r2SCAN meta-GGA predicts that the Mn<sub>3</sub>Ga<sub>2</sub>Al (010) surface (space group Cmmm) has a work function of 4.44 eV. r2SCAN+rVV10 predicts that BaHgS<sub>2</sub> (space group Pmc2<sub>1</sub>) has a density of 6.00 g/cm³, an energy above competing phases of -25 meV/atom and a cohesive energy of 3.67 eV/atom. Measurements on it find a density of 5.92 g/cm³ (measured density). Boltzmann equation in the hybrid HSE06 predicts that sanmartinite (zinc tungstate) has a share of the lattice thermal conductivity that is tunnelling between modes at 300 K by the Boltzmann equation in HSE06 of 9.97 %, a ratio of the best direction's lattice thermal conductivity to the worst's at 300 K by the Boltzmann equation in HSE06 of 2.85, a lattice thermal conductivity in its worst direction at 300 K by the Boltzmann equation in HSE06 of 1.94 W/(m K), a mean width of the phonons, as a share of their frequency, at 300 K by the Boltzmann equation in HSE06 of 2.89 %, a mean lattice thermal conductivity at 300 K by the Boltzmann equation in HSE06 of 3.66 W/(m K) and a mean lattice thermal conductivity in HSE06 at 300 K in grains of 20 nm of 2.37 W/(m K). Measurements on it find a thermal conductivity of 4.54 W/(m K) (along c, 300 K, steady-state longitudinal heat flow). r2SCAN meta-GGA predicts that the CoRu<sub>3</sub> (021) surface (space group Cmmm) has a work function of 5.00 eV. r2SCAN with independent particles and HSE06's gap, where absorption reaches 1 per μm gives Zn2SeS (space group P-4m2) a photon energy at which absorption reaches 1 per μm of 2.73 eV. G0W0 from r2SCAN gives K<sub>2</sub>Nb<sub>3</sub>Br<sub>9</sub> (space group C2/m) an electrons' onset of fast impact ionisation by G0W0 of 5.86 eV, a theoretical band gap by G0W0, as the ionisation rates use it of 2.35 eV, a holes' onset of fast impact ionisation by G0W0 of 5.2 eV and a lifetime of electrons 15 eV above the conduction bottom by G0W0 of 0.84 fs. r2SCAN meta-GGA gives Mg<sub>6</sub>Al<sub>7</sub> (space group R-3m) a resistivity at 300 K of 10.0 μΩ cm. r2SCAN meta-GGA gives TiPd<sub>2</sub>Al<sub>3</sub> (space group P4/mmm) a formation energy of -0.75 eV/atom. GGA-PBEsol gives the Ti<sub>4</sub>V<sub>3</sub> (02-27) surface (space group R-3m) a surface energy of 2.04 J/m2. r2SCANh gives Hg2BeTe3 (space group Cc) a magnetic moment of 0.00 μB/atom. r2SCAN meta-GGA gives the BaTi<sub>2</sub>Nb<sub>2</sub>O<sub>6</sub> (100) surface (space group P4/mmm) a surface energy of 1.27 J/m2. the Boltzmann equation for a metal (r2SCAN, scaled by Ziman's formula, with PBEsol's spin-orbit correction) gives Ta<sub>2</sub>Re (space group P-3m1) a phonon-limited resistivity at 77 K by Ziman's formula in r2SCAN, with any correction for spin-orbit coupling of 1.01 μΩ cm. r2SCAN+rVV10 predicts that the α-calcium hydride (102) surface has an ionization potential of 5.37 eV. DD-RSH-CAM with spin-orbit coupling predicts that Ag2CdGeSeS3 (space group Cm) has a theoretical band gap of 1.84 eV. phonons at Γ and the response to a field (r2SCAN) gives magnesium boron nitride (space group P6<sub>3</sub>cm) (temperature: 900, bands: hse06, carriers: holes, doping: 19) a static permittivity, as AMSET was given it of 8.4 and a polar phonon's effective energy of 67 meV. r2SCAN meta-GGA gives TiNb<sub>4</sub>Se<sub>2</sub>S<sub>2</sub> (space group C2/m) a resistivity at 300 K of 88.4 μΩ cm. r2SCAN meta-GGA predicts that VFe<sub>6</sub>Ge (space group R-3m) has a formation energy of -0.09 eV/atom. r2SCAN meta-GGA predicts that the Zr<sub>5</sub>Al<sub>3</sub>C (21-30) surface (space group P6<sub>3</sub>/mcm) has a work function of 4.44 eV. r2SCAN meta-GGA predicts that the LiLa<sub>2</sub>NbO<sub>6</sub> (011) surface (space group P2<sub>1</sub>/c) has a surface energy of 0.86 J/m2. HSE06 hybrid DFT predicts that Mg<sub>2</sub>Sn<sub>3</sub>O<sub>8</sub> (space group P6<sub>3</sub>mc) has a volume of 12.1 Å³/atom. r2SCAN meta-GGA gives CsCl-type cesium auride a density of 6.97 g/cm³ and an energy above competing phases of 6 meV/atom. Experimentally, it has a density of 7.065 g/cm³ (CsCl type). r2SCAN meta-GGA gives Sm<sub>3</sub>GaS<sub>6</sub> (space group Cmc2<sub>1</sub>) (remark: without LO-TO splitting) a highest zone-center phonon of 366 cm-1. Boltzmann equation in r2SCAN, with Li's mass set to 72.6 gives LiGe<sub>3</sub>SbTe<sub>5</sub> (space group R3m) (temperature: 300, mass of: Li, mass: 72.6) a mean lattice thermal conductivity at 300 K by the Boltzmann equation in r2SCAN, with one element's mass changed of 0.65 W/(m K), a lattice thermal conductivity in its best direction at 300 K by the Boltzmann equation in r2SCAN, with one element's mass changed of 0.81 W/(m K), a lattice thermal conductivity in its worst direction at 300 K by the Boltzmann equation in r2SCAN, with one element's mass changed of 0.31 W/(m K), a ratio of the best direction's lattice thermal conductivity to the worst's at 300 K by the Boltzmann equation in r2SCAN, with one element's mass changed of 2.65, a mean lattice thermal conductivity with one isotope of each element at 300 K by the Boltzmann equation in r2SCAN, with one element's mass changed of 0.65 W/(m K) and a mean width of the phonons, as a share of their frequency, at 300 K by the Boltzmann equation in r2SCAN, with one element's mass changed of 6.17 %. r2SCAN meta-GGA predicts that Sc<sub>2</sub>GaSn<sub>3</sub> (space group I4<sub>1</sub>/amd) has a shear modulus of 46 GPa and a Young's modulus of 113 GPa. G0W0 from r2SCAN predicts that Rh<sub>2</sub>SnAs (space group P2<sub>1</sub>/c) has a lifetime of electrons at 2 eV by G0W0 of 10.7 fs, an inelastic mean free path of electrons at 2 eV by G0W0 of 4.7 nm, an inelastic mean free path of electrons at 5 eV by G0W0 of 1.2 nm, a lifetime of holes at 2 eV by G0W0 of 8.5 fs and an inelastic mean free path of holes at 2 eV by G0W0 of 1.1 nm. Boltzmann transport at a constant relaxation time (r2SCAN's bands fitted to HSE06's, with spin-orbit coupling) gives rock-salt cadmium sulfide (temperature: 600, bands: hse06, doping: 21) a peak power factor with holes at 600 K for 10 fs of 227.7 μW/(cm K²), a peak power factor with holes at 600 K for 10 fs along the best axis of 227.7 μW/(cm K²) and a ratio of the best axis's peak power factor with holes at 600 K to the worst axis's at that doping of 1.0. Boltzmann equation in r2SCAN gives lithium aluminum telluride (space group I-42d) a share of the lattice thermal conductivity that is tunnelling between modes at 300 K by the Boltzmann equation in r2SCAN of 1.29 %, a ratio of the lattice thermal conductivity in r2SCAN at 300 K in the best direction to that in the worst of 1.34, a lattice thermal conductivity in r2SCAN at 300 K in the worst direction of 6.45 W/(m K), a mean width of the phonons, as a share of their frequency, in r2SCAN at 300 K of 1.1 % and a mean lattice thermal conductivity at 300 K by the Boltzmann equation in r2SCAN of 7.18 W/(m K). r2SCAN+U predicts that strontium metavanadate (space group Pnma) has a bulk modulus of 84 GPa. r2SCAN meta-GGA predicts that SmCuSb<sub>2</sub> (space group P4/nmm) (remark: 4f moments left out) has a magnetic moment of 0.00 μB/atom. r2SCAN meta-GGA predicts that ilmenite-type calcium stannate has a theoretical Kane energy of the transition across the least direct gap of 2.52 eV. r2SCAN meta-GGA gives Zr<sub>4</sub>CN<sub>3</sub> (space group R-3m) a depth of absorption at 30.4 nm by TDDFT of 6.8 nm, a depth of absorption at 58.4 nm by TDDFT of 8.2 nm, a reflectance at 30.4 nm by TDDFT of 8.58 % and a reflectance at 58.4 nm by TDDFT of 21.5 %. r2SCAN meta-GGA predicts that NiRh3 (space group P63/mmc) has a volume of 13.2 Å³/atom.